[revPBE] In1 Sb1, (110) facet, thickness t = 4.7 Å: electron affinity χ = 3.6 eV [experiment: electron affinity = 4.59 eV (single crystal, (110) face, photoelectric threshold minus gap)]
[PBE] zincblende BP [F4̄3m], (110) facet, thickness t = 6.4 Å: ionization energy = 5.8 eV
[LDA] 2H-Si: theoretical largest gap near EF = 0.405 eV, theoretical gap between the highest occupied and lowest unoccupied levels = 0.405 eV [experiment: band gap = 1.2 eV (4-layer polytype, optical transmission)]
[PBEsol0] beta-Ge₃N₄ [P6₃/m], neutral native N interstitial, 42-atom host supercell: theoretical largest gap near EF = 3.145 eV, theoretical gap between the highest occupied and lowest unoccupied levels = 3.145 eV, net spin magnetization integrated over the cell = 1 Bohr magnetons, highest spin magnetic moment among all atomic sites = 0.580 Bohr magnetons
[MACE-MPA-0 (machine-learned potential)] Sn2Si2SO7 [Cm]: average volume per atom = 13 Å3/atom
[MACE-MPA-0 (machine-learned potential)] Ni2GeSi [P21], (100) surface, 18.2 Å film: surface energy = 0.7 J/m2
[PBE0@PBE] C3 Ca1 Cd2 N6 [C2/m], (010) facet, thickness t = 16.0 Å: theoretical band-gap energy = 4.4 eV
[PBE0@PBE] scheelite-type PbWO4 [I41/a], (001) surface, 11.9 Å film: ionization energy = 8.3 eV
[r2SCAN+rVV10] Hf1 Ni3 Sn3 Ti1 Zr1 [Cm] (remark: doubtful: it includes the strain energy of another functional's geometry): formation energy referenced to the Imm2 phases of HfZr₂Ni₃Sn₃ and HfTi₂Ni₃Sn₃ = 6.361 meV atom⁻¹
[PBE] Ge1 N4 Si2 [Pm], neutral Ge vacancy (site 1 of 2), 28-atom host supercell: average outward displacement of the defect's nearest neighbors = 0.025 Å, largest displacement of a host atom = 0.137 Å
[EAM (force field)] ordered W₀.₆Mo₀.₄ [C2/m], (110) facet, thickness t = 12.6 Å: surface energy = 2.6 J/m2
[PBEsol] Ge2 Hf1 O8 Zr1 [C2], In substitutional on Ge (site 2 of 2), substituted fraction x = 1/4 (remark: doubtful: it relaxed to a cell whose proportions differ from the given one's by over 8%): net spin magnetization integrated over the cell = 1 Bohr magnetons, highest spin magnetic moment among all atomic sites = 0.086 Bohr magnetons
[PBE+D4] wurtzite AlAs, neutral native Al interstitial, Al-rich limit, 36-atom supercell (remark: doubtful: it includes the strain energy of another functional's geometry): E_f = 3.0 eV
[PBEsol] Be1 S1 Te1 Zn1 [Cm]: transverse wave speed cT in a polycrystalline solid = 2.788 km/s, θD from elastic constants = 338.5 K
[PET-OMAD-S+D3(BJ) (machine-learned potential)] CuPt-ordered Ga₀.₅Al₀.₅As [R3m], (112̄0) facet, thickness t = 6.1 Å: surface energy = 1.0 J/m2
[PBE+D3(BJ)] C1 Si1 [R3m], P substitutional on Si, 1-in-16 doping, with -1% equibiaxial strain parallel to (111): theoretical largest gap near EF = 1.540 eV, theoretical gap between the highest occupied and lowest unoccupied levels = 0.000 eV [experiment: undoped C1 Si1 (α, P63mc): band gap = 2.9 eV (indirect, approximate)]